Simulation summary

* CsLiZrBr4Cl2 in C2: PET-MAD-S 1.6 (machine-learned potential) (remark: without LO-TO splitting) highest optical phonon frequency at Γ 312 cm^-1
* wurtzite aluminum nitride, -3.6% biaxial strain in the (10-10) plane: MEAM (force field) volume per atom 10.2 A^3/atom [observed: unstrained AlN (P63mc): volume 10.43 Å³/atom (diffraction)]